DFT results

Within DFT (LDA), 1T-titanium diselenide (space group P-3m1) (-1% biaxial strain in the (0001) plane) is found to have a cell volume per atom of 19 Å3/atom. When unstrained TiSe2 (P-3m1) is measured, the volume is 21.60 Å³/atom (diffraction).
rock-salt indium arsenide (+0.8% biaxial strain in the (111) plane) was studied in DFT (PBEsol), where its frequency of the lowest Γ-point optical mode (negative values denote imaginary frequencies) equals 117.8 cm⁻¹.
Within DFT (r2SCAN), FePt (space group Pm-3m) (remark: not the ground state) is found to have a magnetization M of 1.8 μ_B/atom. As measured, FePt (P4/mmm) has a net moment of 1.7 μB/atom.
Within optB88-vdW, niobium molybdenum sulfide (NbMoS4) (space group P-3m1) (-1.6% biaxial strain in the (0001) plane) (remark: doubtful: the average over energy may be far from the value at the Fermi level itself, and can even change the other way) is found to have an electronic DOS in a window of about ±0.4 eV centered on the Fermi energy of 0.353 states/eV per atom.
Within DFT (LDA), chromium titanium hafnium nitride (CrTi2HfN4) (space group P2/m) (+0.8% biaxial strain in the (001) plane) is found to have an electronic DOS in a window of about ±0.2 eV centered on the Fermi energy of 0.435 states/eV per atom, a near-EF spin polarization of -13.78 %, a largest atomic spin magnetic moment of 1.321 μB, an energy relative to the unstrained structure of 2.011 meV per atom and a ⟨σ∥⟩ (tension positive) of 4.386 GPa.
KNaH4N2 (space group Pm) (at 4.5 GPa) was studied in DFT (PBE) (remark: doubtful), where its hole conductivity effective mass (directional harmonic mean) equals 1.117 m0.
TlSbO3 (space group R-3) (on the lattice of BiSbO3) was studied in DFT (PBEsol) (remark: doubtful), where its hole conductivity effective mass (directional harmonic mean) equals 1.930 m0.
Within DFT (PBEsol), scandium indium nitride (Sc6InN7) (space group R-3m) (+1% biaxial strain in the (0001) plane) is found to have a cell volume per atom of 12 Å3/atom.
Within DFT (r2SCAN), yttrium thallium zinc phosphide (Y3TlZnP4) (space group P-43m) (+1.6% biaxial strain in the (001) plane) is found to have a calculated lowest direct bandgap of 1.940 eV.
Within DFT (PBE), an ultrathin sheet of Mo4Se7S (-1% biaxial strain in its plane) is found to have a calculated lowest direct bandgap of 1.604 eV.
Within PET-OMat-S+D3(BJ) (machine-learned potential), Be3B2O6 (space group P42/mnm) is found to have a cell volume per atom of 7 Å3/atom.
strontium lanthanum gold silicide (SrLaAuSi3) (space group Amm2) was studied in DFT (LDA), where its heat of formation equals -0.7 eV per atom.
Ti4CN3 (space group Cmmm) was studied in DFT (PBE), where its electronic DOS in a window of about ±0.2 eV centered on the Fermi energy equals 0.357 states/eV per atom.
Within HSE06@PBE, MoWSe4 (space group P-6m2) is found to have a calculated lowest direct bandgap of 1.928 eV. In the lab, MoWSe4 (alloy, P63/mmc) shows a smallest direct gap of 1.56 eV (optical absorption at room temperature).
Within EAM (force field), WCoAl10 intermetallic (space group R-3) is found to have a cell volume per atom of 16 Å3/atom.
cobalt platinum nickel silicide (CoPt2NiSi4) (space group Pm) was studied in MACE-MPA-0 (machine-learned potential), where its bulk modulus K equals 184 GPa.
potassium silver telluride (KAgTe) (space group P4/nmm) (+1% uniaxial strain along [100]) was studied in DFT (PBEsol) (remark: without LO-TO splitting), where its maximum zone-center phonon frequency (no LO-TO splitting) equals 133 cm⁻¹.
zinc telluride (ZnTe) (space group F-43m) was studied in DFT (LDA), where its mass density equals 5.949 g/cc, its mean nearest-neighbour distance equals 2.596 Å, its a-axis length equals 5.995 Å and its average nearest-neighbor distance at the 4-coordinate Zn site equals 2.596 Å. When it is measured, the density is 5.72 g/cm³ and a = 6.101 Å (powder, X-ray diffraction).
ZrSiC2 (space group P63mc) was studied in DFT (LDA) (remark: without LO-TO splitting), where its maximum zone-center phonon frequency (no LO-TO splitting) equals 835 cm⁻¹.
Within rev-vdW-DF2, AlB2N3 (space group Fmm2) is found to have a heat of formation of -1.0 eV per atom.
Within SevenNet-0 (machine-learned potential), sodium manganese hydride (NaMnH3) (space group Pm-3m) (-1.5% biaxial strain in the (111) plane) (remark: not the ground state) is found to have a cell volume per atom of 9 Å3/atom.
Within LAK, Au3CuSn4 intermetallic (space group P2/m) is found to have an electronic DOS in a window of about ±0.2 eV centered on the Fermi energy of 0.309 states/eV per atom.
Nb (space group Im-3m) was studied in DFT (LDA), where its electronic DOS in a window of about ±0.2 eV centered on the Fermi energy equals 1.555 states/eV per atom and its average band velocity magnitude at EF equals 5.506 10⁵ m/s.
Within HSE06@PBE, an ultrathin sheet of lead(II) oxide (PbO) is found to have a calculated lowest direct bandgap of 3.530 eV.
PdAu2In3 intermetallic (space group R3m) was studied in SCAN, where its electronic DOS in a window of about ±0.2 eV centered on the Fermi energy equals 0.387 states/eV per atom.
hafnium nickel silicide (Hf2Ni3Si) (space group P63/mmc) was studied in DFT (PBE), where its a-axis length equals 4.981 Å and its length of lattice vector c equals 7.771 Å.
B3 aluminum antimonide was studied in SCAN, where its CBM effective mass equals 0.30 m0. As measured, it has an electron mass of 0.39 m_e (zincblende).
Within PBE+D3(BJ), an ultrathin sheet of Al4Se3S (remark: doubtful) is found to have a valence band maximum below the vacuum level of 6.0 eV.
Within CHGNet 0.3.0 (machine-learned potential), Pd3TeO6 (space group R3) (remark: doubtful: it relaxed to a cell whose proportions differ from the given one's by over 8%) is found to have a cell volume per atom of 13 Å3/atom.
InGaN2 (space group R3m) (+0.75% biaxial strain in the (0001) plane) was studied in GFN1-xTB (tight binding), where its energy relative to the unstrained structure equals 0.891 meV per atom and its ⟨σ∥⟩ (tension positive) equals 1.215 GPa.
cadmium zinc sulfide (CdZnS2) (space group P3m1) (+4.5% biaxial strain in the (0001) plane, other dimensions held) was studied in DFT (PBE) (remark: without LO-TO splitting), where its maximum zone-center phonon frequency (no LO-TO splitting) equals 294 cm⁻¹.
h-boron nitride (space group P63/mmc) (-2% biaxial strain in the (0001) plane) was studied in GW (G₀W₀@PBE), where its calculated lowest direct bandgap equals 5.358 eV. As measured, BN (hexagonal (layered), P63/mmc) has a smallest direct gap of 6.42 eV (film, 300 K, photocurrent excitation spectroscopy).